Calculated properties

Ba (Im-3m) by vdW-DF2 => P-wave velocity 2.15 km/s, transverse sound velocity v_t 1.21 km/s, Debye temperature 94.7 K [measured: longitudinal speed of sound 2080 m/s, or 2.08 km/s (bcc, 293 K), transverse speed of sound 1.28 km/s, Debye temperature 110 K (low temperature)]
1T-hafnium ditelluride by rev-vdW-DF2 => P-wave velocity 2.66 km/s, transverse sound velocity v_t 1.63 km/s, Debye temperature 169 K
face-centered cubic platinum by BLYP => P-wave velocity 3.51 km/s, transverse sound velocity v_t 1.25 km/s, Debye temperature 165 K [measured: longitudinal speed of sound 3.96 km/s (polycrystal, 293 K), transverse speed of sound 1730 m/s, or 1.73 km/s (293 K), Debye temperature 225 K]
Al3Pd2Sm (P6/mmm) by revTPSS => P-wave velocity 5.52 km/s, transverse sound velocity v_t 3.12 km/s, Debye temperature 397 K
silicon-I by OFR2 => P-wave velocity 8.86 km/s, transverse sound velocity v_t 5.31 km/s, Debye temperature 642 K [measured: longitudinal speed of sound 8490 m/s, or 8.49 km/s (typical value), transverse speed of sound 5.5 km/s, Debye temperature 645 K (compiled low-temperature limit)]
cesium thiocyanate (Pnma) by DFT (PBEsol) => P-wave velocity 2.42 km/s, transverse sound velocity v_t 1.15 km/s, Debye temperature 124 K [measured: Debye temperature 132 K (from elastic constants, from room-temperature ultrasonic elastic constants)]
europium (Im-3m) by r2SCAN meta-GGA => P-wave velocity 2.20 km/s, transverse sound velocity v_t 1.29 km/s, Debye temperature 118 K [measured: Eu (phase not stated): Debye temperature 118 K (from elastic constants, at 0 K)]
trirutile cobalt antimonate by r2SCAN meta-GGA => P-wave velocity 7.12 km/s, transverse sound velocity v_t 3.87 km/s, Debye temperature 562 K
B1 sodium fluoride by vdW-DF3-opt2 => P-wave velocity 5.82 km/s, transverse sound velocity v_t 3.46 km/s, Debye temperature 491 K [measured: longitudinal speed of sound 5.66 km/s (cubic, single crystal, 298 K), transverse speed of sound 3.33 km/s (cubic, single crystal, 298 K), Debye temperature 492 K (NaCl structure, 298 K, from elastic constants)]
chalcopyrite zinc germanium arsenide (I-42d) by revPBE => P-wave velocity 4.56 km/s, transverse sound velocity v_t 2.69 km/s, Debye temperature 305 K [measured: transverse speed of sound 2.73 km/s, Debye temperature 263 K (from elastic constants)]
cubic cadmium(II) fluoride by rVV10 => P-wave velocity 4.82 km/s, transverse sound velocity v_t 2.19 km/s, Debye temperature 302 K [measured: longitudinal speed of sound 4.838 km/s (fluorite, 295 K, Hill average of single-crystal constants, ultrasonic pulse), transverse speed of sound 2.274 km/s (fluorite, 295 K, Hill average of single-crystal constants, ultrasonic pulse), Debye temperature 337 K (fluorite, from elastic constants)]
gamma-CuI (F-43m) by OFR2 => P-wave velocity 3.39 km/s, transverse sound velocity v_t 1.63 km/s, Debye temperature 181 K [measured: longitudinal speed of sound 2.797 km/s (zincblende, single crystal, 300 K, Hill average of single-crystal constants, ultrasonic pulse), Debye temperature 181 K (zincblende)]
α-tungsten carbide by r²SCAN+rVV10 => P-wave velocity 7.20 km/s, transverse sound velocity v_t 4.38 km/s, Debye temperature 659 K [measured: longitudinal speed of sound 6655 m/s, transverse speed of sound 4.18 km/s (ultrasonic), Debye temperature 617 K (from elastic constants, per gram-atom of alloy)]
B2 cesium bromide by rev-vdW-DF2 => P-wave velocity 2.58 km/s, transverse sound velocity v_t 1.50 km/s, Debye temperature 146 K [measured: longitudinal speed of sound 2.478 km/s (CsCl type, single crystal, 298 K, Hill average of single-crystal constants, ultrasonic pulse), transverse speed of sound 1.413 km/s (CsCl type, single crystal, 286 K, Hill average of single-crystal constants, ultrasonic pulse), Debye temperature 136 K (from elastic constants)]
hcp scandium by LAK => P-wave velocity 6.04 km/s, transverse sound velocity v_t 3.53 km/s, Debye temperature 393 K [measured: longitudinal speed of sound 5.57 km/s, transverse speed of sound 3.07 km/s (polycrystal, transducer transit time), Debye temperature 360 K (low-temperature value)]
KAl3(SO4)2(OH)6 (R-3m) by vdW-DF3-opt2 => P-wave velocity 7.03 km/s, transverse sound velocity v_t 4.38 km/s, Debye temperature 671 K
α-CsCl (Pm-3m) by revPBE => P-wave velocity 2.17 km/s, transverse sound velocity v_t 1.13 km/s, Debye temperature 97.1 K [measured: longitudinal speed of sound 2.82 km/s (CsCl type, 286 K, Hill average from single-crystal constants, ultrasonic pulse), transverse speed of sound 1.594 km/s (CsCl type, 286 K, Hill average from single-crystal constants, ultrasonic pulse), Debye temperature 174 K (CsCl structure, 0 K, calorimetric, low-temperature limit, low-temperature specific heat)]
GdRh (Pm-3m) by AM05 => P-wave velocity 3.72 km/s, transverse sound velocity v_t 1.58 km/s, Debye temperature 196 K [measured: Debye temperature 198 K (CsCl type, polycrystal, calorimetric, heat pulse calorimetry)]
zinc-blende boron phosphide (F-43m) by SCAN => P-wave velocity 11.7 km/s, transverse sound velocity v_t 7.71 km/s, Debye temperature 1109 K [measured: Debye temperature 980 K (sphalerite, approximate)]
lanthanum oxysulfate (C2/c) by optB88-vdW => P-wave velocity 5.53 km/s, transverse sound velocity v_t 2.78 km/s, Debye temperature 385 K [measured: Debye temperature 360 K (powder, calorimetric, common value for Y, La and Eu compounds, +/-50 K, heat-pulse calorimetry)]
hcp yttrium by revPBE => P-wave velocity 4.10 km/s, transverse sound velocity v_t 2.43 km/s, Debye temperature 247 K [measured: longitudinal speed of sound 4280 m/s, or 4.28 km/s (α), transverse speed of sound 2420 m/s (α), Debye temperature 245 K (hcp, from elastic constants)]
potassium iodide (Fm-3m) by r²SCAN+D4 => P-wave velocity 2.66 km/s, transverse sound velocity v_t 1.48 km/s, Debye temperature 133 K [measured: longitudinal speed of sound 2.62 km/s (at 298 K), transverse speed of sound 1.387 km/s (rock salt, single crystal, 298 K, Hill average of single-crystal constants, ultrasonic pulse), Debye temperature 132 K (cubic)]
Laves phase Bi2Cs by r²SCAN+rVV10 => P-wave velocity 2.46 km/s, transverse sound velocity v_t 1.22 km/s, Debye temperature 121 K [measured: Debye temperature 123 K (single crystal, calorimetric, low-temperature specific heat)]
B4 zinc(II) oxide by LAK => P-wave velocity 6.13 km/s, transverse sound velocity v_t 2.84 km/s, Debye temperature 412 K [measured: longitudinal speed of sound 6.4 km/s (300 K), transverse speed of sound 2945 m/s (wurtzite), Debye temperature 416 K]
Cr3Si-type triniobium aluminide by revTPSS => P-wave velocity 5.51 km/s, transverse sound velocity v_t 2.30 km/s, Debye temperature 287 K [measured: longitudinal speed of sound 5.76 km/s (polycrystal, 300 K), Debye temperature 283 K (calorimetric, low-temperature specific heat)]
half-Heusler CoSbZr by MS2 => P-wave velocity 5.68 km/s, transverse sound velocity v_t 3.27 km/s, Debye temperature 409 K [measured: longitudinal speed of sound 5.488 km/s (half-Heusler, ceramic), transverse speed of sound 3.12 km/s (give or take 0.22, at room temperature, by ultrasonic pulse-echo, on a polycrystal), Debye temperature 376 K (polycrystal, 96% dense, from elastic constants, from pulse-echo sound velocities)]
HfRh3 (Pm-3m) by SCAN => P-wave velocity 5.61 km/s, transverse sound velocity v_t 3.12 km/s, Debye temperature 418 K [measured: Debye temperature 400 K (Cu3Au type, calorimetric, annealed 3 h at 1700 °C, low-temperature specific heat)]
rhombohedral vanadium trioxide by optB86b-vdW => P-wave velocity 8.20 km/s, transverse sound velocity v_t 4.36 km/s, Debye temperature 675 K [measured: longitudinal speed of sound 7.517 km/s (α-Al2O3 type (trigonal), single crystal, 273 K, Hill average, ultrasonic pulse), transverse speed of sound 4.058 km/s (α-Al2O3 type (trigonal), single crystal, 273 K, Hill average, ultrasonic pulse), Debye temperature 625.2 K (α-Al2O3 type (trigonal), single crystal, 298 K, from elastic constants, from Hill average moduli, ultrasonic pulse)]
LuNiSi3 (Cmmm) by revPBE+D3 => P-wave velocity 6.16 km/s, transverse sound velocity v_t 3.68 km/s, Debye temperature 490 K
C40 vanadium disilicide by vdW-DF3-opt2 => P-wave velocity 8.96 km/s, transverse sound velocity v_t 5.65 km/s, Debye temperature 793 K [measured: longitudinal speed of sound 8.757 km/s (ultrasonic), transverse speed of sound 5.535 km/s (ultrasonic), Debye temperature 665 K (calorimetric, low-temperature specific heat)]
hcp Zn (P63/mmc) by AM05 => P-wave velocity 4.37 km/s, transverse sound velocity v_t 2.49 km/s, Debye temperature 329 K [measured: longitudinal speed of sound 4.21 km/s (polycrystal, 295 K), transverse speed of sound 2.44 km/s (298 K), Debye temperature 234 K (hexagonal)]
MgAl2O4 spinel (Fd-3m) by optB88-vdW => P-wave velocity 9.58 km/s, transverse sound velocity v_t 5.36 km/s, Debye temperature 822 K [measured: longitudinal speed of sound 9.95 km/s (spinel, mean value for mineral), transverse speed of sound 5.65 km/s (spinel), Debye temperature 879 K (from elastic constants, from Voigt-Reuss-Hill speeds of measured elastic constants)]